Calculated properties

Measurements on SiC (cubic, F-43m) find a smallest direct gap of 6.0 eV (300 K). According to GGA-PBEsol, wurtzite SiC has a theoretical smallest direct gap of 3.859 eV.
At the GGA-PBE level, L10 PdMn (remark: not the ground state; without LO-TO splitting) shows a top optical phonon of 208 cm-1.
At the HSE level, MgZnSn2O6 (R3) shows a theoretical band gap of 3.58 eV.
Experimentally, PbFe0.5Nb0.5O3 (alloy, rhombohedral perovskite, R3) has an ordered moment of 2.55 μB (polycrystal, for Fe, 4.2 K, neutron diffraction). According to GGA-PBEsol, Pb2FeNbO6 (Pmm2, orthorhombic) has a largest spin moment on one atom of 3.537 μB.
At the GGA-PBE level, Sr2RuZrO6 (I4/m) shows an energy of formation of -2.57 eV/atom.
At the HSE level, ScAlO3 (R3c, rhombohedral) shows a theoretical smallest direct gap of 6.851 eV.
Measurements on unstrained Cu2O (Pn-3m) find a volume of 12.97 Å³/atom (diffraction). According to PBE+D3(BJ), cuprite Cu2O (+0.75% axial strain in the [001] direction) has a volume of 12.9 Å³/atom.
At the HSE level, Ga4P2AsSb (P-42m, tetragonal) shows a theoretical smallest direct gap of 0.798 eV.
At the GGA-PBE level, InGa2P3 (P63mc, hexagonal) shows a shear modulus (Hill average) of 41.34 GPa, a Young's modulus (Hill average) of 103.2 GPa, an elastic constant C11 of 126.0 GPa, an elastic constant C12 of 42.69 GPa and an elastic constant C13 of 30.63 GPa.
At the r2SCAN+D3(BJ)-ATM level, SnGeSi2O8 (Pm, monoclinic) (under biaxial strain of -1.5% in the (001) plane) shows a volume of 9.0 Å³/atom.
According to GGA-PBE, ScNbCl8 (P2, monoclinic) has a theoretical smallest direct gap of 1.472 eV.
As measured, unstrained HfN (Fm-3m) has a band gap of 0 eV (a metal, no gap). According to r2SCAN+SOC, HfN (Fm-3m) (on the lattice of NbN) has a theoretical band gap of 0.00 eV.
According to GGA-PBEsol, In2Ga2AlP5 (Cm, monoclinic) ((010) plane strained biaxially by +2%, remaining dimensions unchanged) has a mean electron mass of 0.09 m_e.
At the GGA-PBEsol level, MgHg2ZnS4 (Pmm2) shows a lattice constant a of 4.013 Å, a lattice constant b of 4.022 Å, a lattice constant c of 11.44 Å, a density of 5.571 g/cm³ and a mean distance to the nearest neighbour of 2.443 Å.
According to HSE, EuCdSTe (R3m, rhombohedral) has a largest spin moment on one atom of 6.872 μB.
According to GGA-PBE, In2AlGaSe6 (P1, triclinic) (remark: doubtful) has a hole mass (harmonic mean over directions) of 0.440 m_e.
At the GGA-PBE level, anti-K2NiF4-type Ca4Sb2O (remark: doubtful) shows a static permittivity of 36.4.
In experiments on BaCd2As2 (P-3m1), the band gap is 0.73 eV (powder, photoluminescence). According to GLLB-SC, CaAl2Si2-type BaCd2As2 (P-3m1) has a theoretical smallest direct gap of 0.890 eV.
According to SevenNet-l3i5 (machine-learned potential), YGa6 (Pm-3m, cubic) has an energy of formation of 0.45 eV/atom.
According to GGA-PBEsol, RuB2 (Fddd, orthorhombic) (remark: doubtful) has a density of states within about 0.2 eV of the Fermi level of 0.095 states/eV per atom.
At the MACE-MPA-0+D3(BJ) (machine-learned potential) level, MgCdZn2Te4 (Pm, monoclinic) shows a lowest optical phonon at the zone centre (negative if imaginary) of 26.85 cm⁻¹.
According to GGA-PBEsol, CuVOTe (P4/nmm) (-1% biaxial strain in the (001) plane) has a strain normal to the (001) plane of 0.711 %.
According to PBE+U, Ca2CdCrO5 (Cc, monoclinic) has a lattice constant a of 16.33 Å, a lattice constant b of 5.764 Å, a lattice constant c of 6.029 Å and a β of the conventional cell of 110.5 °.
At the rev-vdW-DF2 level, t-HfO2 (under biaxial strain of +3% in the (001) plane) shows a mean electron mass of 0.74 m_e.
At the MACE-MPA-0 (machine-learned potential) level, NbSi5C6 (P3m1, trigonal) (remark: doubtful: the cell is unstable against strain in DFT) shows a shear modulus (Hill average) of 123.2 GPa, a Young's modulus (Hill average) of 306.8 GPa, an elastic constant C11 of 381.9 GPa, an elastic constant C12 of 124.9 GPa, an elastic constant C13 of 93.62 GPa and an elastic constant C33 of 418.2 GPa.
According to LDA, TiTaGe2Si2 (F222) has a density of states within about 0.2 eV of the Fermi level of 0.299 states/eV per atom.
When unstrained ZnSe (F-43m) is measured, the electronic permittivity is 5.7. According to PBE+D3(BJ), ZnSe (P4/nmm, tetragonal) (under biaxial strain of -1.5% in the (001) plane) has a lowest optical phonon at the zone centre (negative if imaginary) of 86.08 cm⁻¹ and a mean electronic relative permittivity of 7.568.
At the PW91 level, tetragonal ZrH2 (at a pressure of 12 GPa) shows a density of states within about 0.2 eV of the Fermi level of 0.173 states/eV per atom.
According to LAK, ZrSiC2 (Cm, monoclinic) (remark: doubtful: it includes the strain energy of another functional's geometry) has an energy of formation of -0.14 eV/atom.
At the r²SCAN level, CaMnAsBi (I4/mmm) (+4.5% biaxial strain in the (001) plane, other dimensions held) shows a theoretical band gap of 0.00 eV.
According to GGA-PBEsol, NbW3S8 (Imm2, orthorhombic) has a density of states within about 0.4 eV of the Fermi level of 0.230 states/eV per atom.
At the MACE-MPA-0 (machine-learned potential) level, HgZn3Se2Te2 (Pm, monoclinic) shows a volume of 28.2 Å³/atom.